{"compound": "tetragonal CsPbClBr2", "space_group": "P4/mmm", "system": "at 1.5 GPa", "method": "HSE06", "calculated smallest direct gap [eV]": 2.297, "lab value": "CsPbClBr2 (alloy, Pnma) at ambient pressure: band gap 2.59 eV"}
{"compound": "monoclinic ordered Hf0.5Zr0.25Ti0.25O2", "space_group": "Pm", "system": "+1.6% uniaxial strain along [010], other dimensions held", "method": "PBEsol", "calculated smallest direct gap [eV]": 3.007}
{"compound": "In2PAs", "space_group": "P-4m2", "system": "+2% uniaxial strain along [001]", "method": "HSE06", "calculated smallest direct gap [eV]": 0.623}
{"compound": "tetragonal HfZr2SiO8", "space_group": "I-4", "system": "on the lattice of HfZr2TiO8", "method": "PBEsol", "calculated smallest direct gap [eV]": 4.043}